NaYbP2S6 (space group P-1) | vdW-DF-cx | local spin moment on Yb: 0.52 μB
Sr2YbNbO6 (space group P21/c) | PBE+D3 | local spin moment on Yb: 0.84 μB
YbAgGe (space group P6̄2m, No. 189) | BEEF-vdW | local spin moment on Yb: 0.00 μB [experimental value: ordered moment 1.62 μB (for Yb, neutron diffraction)]
NaCl-type YbP | B3LYP | local spin moment on Yb: 0.92 μB [experimental value: ordered moment 0.79 μB (for Yb)]